Calculated properties

At the DFT (PBEsol) level, La4BiSb2Te [P-1] shows a volume of 33.7 Å3/atom.
According to HSEsol, Ni2Pd2Au3In2 [Cm] has a volume of 15.4 Å3/atom.
According to hybrid DFT (HSE06), Sc2Te3 [R-3c] has a volume of 30.4 Å3/atom. Experimentally, Sc2Te3 (Fddd) has a volume of 29.41 Å³/atom (298 K, diffraction).
At the hybrid DFT (HSE06) level, CsZnBr3 [C2/m] shows a volume of 38.6 Å3/atom.
According to r2SCAN+rVV10, ZrSnTe4 [Cmc21] has a volume of 32.1 Å3/atom.
According to DFT (r2SCAN), RbIn3 [I-4m2] has a volume of 35.1 Å3/atom.
At the r2SCAN+SOC level, SrCaNF [R3m] shows a volume of 17.0 Å3/atom.
According to PET-OMat-S (machine-learned potential), Co2Ni8Zn [C2/m] has a volume of 11.0 Å3/atom.
According to r2SCAN+rVV10, HfCoSi [I4/mmm] has a volume of 14.4 Å3/atom.
According to MACE-MPA-0 (machine-learned potential), BiSb3V4O16 [P2] has a volume of 13.9 Å3/atom.
At the SevenNet-l3i5 (machine-learned potential) level, Na2H4InO4Cl [P4/nmm] shows a volume of 13.7 Å3/atom.
According to hybrid DFT (HSE06), CdSiPAs [I212121] has a volume of 22.5 Å3/atom.
At the PET-MAD-S 1.6 (machine-learned potential) level, Sc3AsS2 [P-3m1] shows a volume of 18.6 Å3/atom.
At the r2SCAN+D3(BJ) level, La2ZnIrO6 [P21/c] shows a volume of 12.5 Å3/atom.
At the hybrid DFT (HSE06) level, K3NaAg2SbBi [Pm] shows a volume of 33.8 Å3/atom.
At the DFT (r2SCAN) level, Na5HCl3F [Cm] shows a volume of 18.6 Å3/atom.
According to PET-OMat-S (machine-learned potential), Sc2Cr2CSi2 [C2/m] has a volume of 14.3 Å3/atom.
At the DFT (PBEsol) level, WCr [Imma] shows a volume of 13.5 Å3/atom.
At the DFT (r2SCAN) level, TaMoRuCo5 [Amm2] shows a volume of 11.9 Å3/atom.
According to SevenNet-0 (machine-learned potential), BeHg3Te3S [R3m] has a volume of 30.5 Å3/atom.
At the DFT (PBEsol) level, Cu2SiSe3 [Cmc21] shows a volume of 20.3 Å3/atom.
According to DFT (r2SCAN), Ba2PdCuP2 [P-6m2] has a volume of 23.9 Å3/atom.
According to SevenNet-0 (machine-learned potential), La2Co3RhPt6 [C2/m] (remark: not the ground state) has a volume of 17.7 Å3/atom.
According to optB86b-vdW, Ru4Pd4SbAs3 [P-43m] has a volume of 16.6 Å3/atom.
According to MACE-MPA-0 (machine-learned potential), Tl3GaS4 [I422] has a volume of 26.0 Å3/atom.
At the hybrid DFT (HSE06) level, MgZn7SeTe7 [Pmm2] shows a volume of 28.8 Å3/atom.
According to PET-MAD-S 1.6 (machine-learned potential), ordered Zr3Se1.5S0.5 [Amm2] has a volume of 21.7 Å3/atom.
At the r2SCAN+SOC level, L10 TaIr shows a volume of 15.8 Å3/atom. Experiment gives TaIr (Pmma) a volume of 15.47 Å³/atom (diffraction).
According to PET-OMAD-S (machine-learned potential), Ta5Mo2 [I4/mmm] has a volume of 16.9 Å3/atom.
At the DFT (r2SCAN) level, LaCoC2 [Amm2] shows a volume of 13.6 Å3/atom.
At the DFT (LDA) level, UMn4P2 [P42/mnm] shows a volume of 12.1 Å3/atom.
At the r2SCAN+rVV10 level, rutile-type RuO2 shows a volume of 10.3 Å3/atom. In the lab, RuO2 (P42/mnm) shows a volume of 10.45 Å³/atom (diffraction).